With MACE-MPA-0 (machine-learned potential), we obtain for Mg₂SnGeO₆ (space group R3) (+1% (0001) biaxial strain, out-of-plane dimension fixed) an elastic strain energy of 2.798 meV per atom and an average in-plane stress (tensile positive) of 4.036 GPa.
Calculations on trigonal Te (space group P3₁21) (+1% (0001) biaxial strain) with DFT-PBEsol yield an elastic strain energy of 0.519 meV per atom and an average in-plane stress (tensile positive) of 0.401 GPa.
With DFT-PBEsol, we obtain for KLaIrO4 (space group I4mm) a volume of 13.6 Å3/atom.
With DFT-PBE, we obtain for CdMnTe₂ (space group Cm) (+1.5% (001) biaxial strain) a net magnetization of 0.00 Bohr magnetons per atom.
With DFT-PBEsol, we obtain for VZr₂N₃ (space group I4/mmm) (using the HfZr₂N₃ cell parameters) a DOS near EF (about ±0.2 eV) of 0.560 states/eV per atom, a spin polarisation near the Fermi level of 38.21 % and a largest local spin magnetic moment μ_spin of 1.382 μB.
With PET-OMat-S (machine-learned potential), we obtain for Cr₂F₅ (space group C2/c) a volume of 13.7 Å3/atom. In experiments on Cr2F5 (C2/c), the volume is 12.85 Å³/atom (diffraction).
With MACE-MPA-0 (machine-learned potential), we obtain for Lu₂Zr₂O₇ pyrochlore a longitudinal sound speed in the polycrystalline material of 6.138 km/s, a S-wave velocity of the polycrystalline material of 3.409 km/s and a θD^el of 481.0 K.
With DFT-PBEsol, we obtain for a 2D slab of SnTe₅ a DOS near EF (about ±0.2 eV) of 0.425 states/eV per atom.
Calculations on BiIr₂NbS₈ (space group Pmn2₁) (-2% (001) biaxial strain) with PBE+D3(BJ) yield an elastic strain energy of 10.04 meV per atom and an average in-plane stress (tensile positive) of -4.105 GPa.
Calculations on Co₂AgCu (space group Cm) with BLYP yield a DOS near EF (about ±0.2 eV) of 0.889 states/eV per atom, an average Fermi velocity of 2.904 10⁵ m/s, a spin polarisation near the Fermi level of -64.24 % and a largest local spin magnetic moment μ_spin of 1.577 μB.
Calculations on NiAs-type NiS with DFT-r2SCAN yield a theoretical density of 5.729 g/cm³, an average distance from each atom to its closest neighbor of 2.363 Å, a lattice parameter along the a axis of 3.413 Å, a unit-cell edge length c of 5.216 Å and an avg. NN distance at the S site (6 neighbors) of 2.363 Å. In the lab, NiS (P63/mmc) shows a density of 5.5 g/cm³ (NiAs type) and a = 3.43, c = 5.34 Å (NiAs type).
With WC, we obtain for a 2D slab of AlCl₃ (isotropic in-plane strain of -2%) a calculated direct gap Eg,dir of 5.580 eV.
Calculations on realgar (AsS) (space group P2₁/c) (+5.4% shear deformation between [010] and [001]) with r²SCAN+D3(BJ) yield an average distance from each atom to its closest neighbor of 2.238 Å, a minimum first-shell coordination distance d_min of S of 2.236 Å and a largest S–ligand distance in the first coordination shell of 2.255 Å.
Calculations on TaNb₂CN₂ (space group Cm) with AM05 yield a volume of 10.8 Å3/atom.
Calculations on geikielite (MgTiO₃) with DFT-PBEsol yield a lowest Γ-point phonon frequency excluding acoustic modes (imaginary reported as negative) of 223.7 cm⁻¹, an ε∞ (isotropic average) of 4.744, a direction-averaged n(0) of 2.178 and a birefringence Δn (ne − no) of -0.301. As measured, it has a refractive index of 2.19 (geikielite (hexagonal), mean index).
Calculations on Ga₂Sb₂S₃Te₃ (space group Cm) with PET-OMat-S+D3(BJ) (machine-learned potential) (remark: without LO-TO splitting) yield an ω_max(Γ) of 324 cm⁻¹.
With DFT-PBEsol, we obtain for In₆As₅N (space group P31m) a Hill shear modulus of 26.94 GPa, a Young's modulus (Voigt–Reuss–Hill average) of 70.82 GPa, a c11 of 101.5 GPa, a c12 of 49.57 GPa, a c13 of 36.94 GPa and a c33 of 122.9 GPa.
Calculations on CdHgSeTe (space group R3m) with LAK yield a calculated bandgap of 0.00 eV.
Calculations on Nb₂SiC (space group P4/mmm) (+2% (001) biaxial strain) with DFT-PBE yield a (001) out-of-plane strain of -0.676 %.
Calculations on ordered WSe₁.₂₅Te₀.₇₅ (space group P3m1) (-2.25% uniaxial deformation along [1-100], cell otherwise fixed) with PBE+D3(BJ) yield a calculated bandgap of 0.25 eV.
With DFT (LDA), we obtain for Ta₂CrSi₆ (space group C222) a calculated bandgap of 0.00 eV.
Calculations on Ga₄P₂AsSb (space group R3m) with GFN1-xTB (tight binding) yield a volume of 24.4 Å3/atom.
With DFT-r2SCAN, we obtain for PtNiSi (space group F-43m) (remark: doubtful: it includes the strain energy of another functional's geometry) an E_form of -0.18 eV atom⁻¹.
Calculations on ordered Si₀.₅Ge₀.₅ (space group P3m1) (+0.75% (0001) biaxial strain) with DFT-PBEsol yield a (0001) out-of-plane strain of -0.309 %.